Computed values

| crystal | space group | theory | result | measured |
|---|---|---|---|---|
| spinel ZnGa2O4 | Fd-3m | BLYP | lattice parameter a 8.532 Å | a = 8.323 Å (spinel) |
| Nb2SnC MAX phase | - | rVV10 | lattice parameter a 3.294 Å; unit cell dimension c 13.960 Å | a = 3.239, c = 13.87 Å (211 MAX phase, hexagonal, powder, 300 K, synchrotron XRD) |
| Ba3Dy2P4S16 | Pbcn | RPBE | lattice parameter a 19.971 Å; cell parameter along the b axis 10.658 Å; unit cell dimension c 13.058 Å | a = 19.112, b = 10.265, c = 12.602 Å (293 K, diffraction, on the paper's own axes) |
| rock-salt ThN | Fm-3m | RPBE | lattice parameter a 5.198 Å | a = 5.167 Å (rocksalt) |
| half-Heusler LaPdBi | - | DFT (LDA) | lattice parameter a 6.784 Å | a = 6.82 Å |
| MnI2 | P-3m1 | DFT-PBEsol | lattice parameter a 4.051 Å; unit cell dimension c 6.875 Å | a = 4.16, c = 6.82 Å (CdI2 type) |
| B2 RuAl | Pm-3m | r2SCAN0 | lattice parameter a 2.959 Å | a = 2.992 Å (diffraction) |
| Th3N4 | R-3m | SCAN | lattice parameter a 3.867 Å; unit cell dimension c 27.365 Å | a = 3.873, c = 27.384 Å (diffraction) |
| NiSO4 | Cmcm | optB88-vdW | lattice parameter a 5.205 Å; cell parameter along the b axis 7.862 Å; unit cell dimension c 6.296 Å | a = 5.155, b = 7.842, c = 6.338 Å (diffraction, on the paper's own axes) |
| cubic Ag3PO4 | - | revPBE | lattice parameter a 6.195 Å | a = 6 Å (cubic, H2_1 type) |
| Ca2CuO3 | Immm | optB88-vdW | lattice parameter a 3.247 Å; cell parameter along the b axis 3.808 Å; unit cell dimension c 12.156 Å | a = 3.259, b = 3.779, c = 12.239 Å (diffraction, on the paper's own axes) |
| minium (Pb3O4) | - | r2SCAN+rVV10 | lattice parameter a 8.815 Å; unit cell dimension c 6.596 Å | a = 8.788, c = 6.551 Å |